Q: What does r2SCAN give for Hf$_{4}$C$_{3}$N in Pm-3m, no. 221?
A: The compression modulus is 265 GPa.

Task: estimate the PET-OMat-S (machine-learned potential) result for LuNiFeO$_{4}$ in R3m, no. 160.
Answer: compression modulus 151 GPa

Task: estimate the PBEsol result for SiSnGe2O8 in Cmmm.
Answer: compression modulus 229 GPa

Task: estimate the SevenNet-l3i5 (machine-learned potential) result for LiPd in R-3m, no. 166.
Answer: compression modulus 80 GPa

Task: estimate the MACE-MPA-0 (machine-learned potential) result for Sn$_{2}$CGe in P3m1, no. 156.
Answer: compression modulus 65 GPa

Task: estimate the PBE result for inverse perovskite Sc$_{3}$AlN (cell parameters taken from Sc$_{3}$InN).
Answer: compression modulus 94 GPa

Q: What does MACE-MPA-0 (machine-learned potential) give for Sr$_{2}$RuNbO$_{6}$ in P4/mmm, no. 123?
A: The compression modulus is 153 GPa.

Q: What does PET-MAD-S 1.6 (machine-learned potential) give for Ca3NF3 in Pm-3m?
A: The compression modulus is 82 GPa.

Q: What does PET-MAD-S 1.6 (machine-learned potential) give for Hf2Ta3C5 in R-3m?
A: The compression modulus is 246 GPa.

Q: What does LDA give for cubic zinc telluride?
A: The compression modulus is 55 GPa.
When it is measured, the bulk modulus is 51 GPa (cubic ZnS type, mean cation polyhedral modulus, equals crystal's by symmetry).

Q: What does MACE-MPA-0 (machine-learned potential) give for La$_{4}$Mn$_{3}$RuSi$_{4}$ in Pmm2, no. 25?
A: The compression modulus is 50 GPa.

Task: estimate the PBEsol result for Mg2SnGeO6 in R3.
Answer: compression modulus 162 GPa

Task: estimate the MACE-MPA-0+D3(BJ) (machine-learned potential) result for MgSc$_{2}$SiO$_{6}$ in P-6m2, no. 187.
Answer: compression modulus 174 GPa

Q: What does PBE give for CrMoN$_{2}$ in P4/mmm, no. 123 (remark: doubtful)?
A: The compression modulus is 274 GPa.

Q: What does r2SCAN give for NbV3C4 in Pm-3m?
A: The compression modulus is 312 GPa.

Q: What does PET-OMat-S (machine-learned potential) give for HfTiSi4 in F222?
A: The compression modulus is 134 GPa.

Q: What does MACE-MPA-0 (machine-learned potential) give for Al$_{2}$ScInN$_{4}$ in P2/m, no. 10?
A: The compression modulus is 212 GPa.

Q: What does PBEsol give for AgMoO$_{3}$ in Pm-3m, no. 221?
A: The compression modulus is 236 GPa.

Q: What does PET-OMAD-S (machine-learned potential) give for LiSb in P4/mmm, no. 123?
A: The compression modulus is 40 GPa.

Task: estimate the r²SCAN+D3(BJ) result for chalcopyrite lithium thioindate in I-42d, no. 122.
Answer: compression modulus 43 GPa

Q: What does PBEsol give for rock-salt HfC in Fm-3m?
A: The compression modulus is 256 GPa.
Experimentally, HfC (Fm-3m) has a bulk modulus of 242 GPa (room-temperature experiment of Brown et al. 1966).

Task: estimate the RPBE result for ZrTa in Cmmm, no. 65.
Answer: compression modulus 133 GPa

Task: estimate the PBEsol result for In$_{2}$ScGaO$_{6}$ in P-6m2, no. 187 (cell parameters taken from In$_{2}$ScAlO$_{6}$).
Answer: compression modulus 195 GPa

Q: What does SevenNet-0 (machine-learned potential) give for LaNdCrO$_{4}$ in I4mm, no. 107?
A: The compression modulus is 137 GPa.

Task: estimate the PBE+D3(BJ) result for ZrSnSe$_{4}$ in P2/m, no. 10.
Answer: compression modulus 35 GPa

Q: What does LDA give for titanium disulfide (TiS$_{2}$) in P-3m1, no. 164?
A: The compression modulus is 52 GPa.
Experimentally, it has a bulk modulus of 45.9 GPa.

Q: What does PBE give for Hg$_{2}$STe in P3m1, no. 156?
A: The compression modulus is 39 GPa.

Task: estimate the optB88-vdW result for MoSSe in P3m1, no. 156.
Answer: compression modulus 47 GPa

Q: What does PET-MAD-S 1.6 (machine-learned potential) give for Ca$_{2}$ZnBi$_{2}$ in Ibam, no. 72?
A: The compression modulus is 36 GPa.

Q: What does MACE-MPA-0 (machine-learned potential) give for HfGe2SiO8 in Pm?
A: The compression modulus is 217 GPa.

Q: What does SevenNet-0 (machine-learned potential) give for SnGe$_{2}$Si$_{3}$N$_{8}$ in C2, no. 5?
A: The compression modulus is 204 GPa.

Q: What does PBE give for CaZnO2 in P-4m2?
A: The compression modulus is 95 GPa.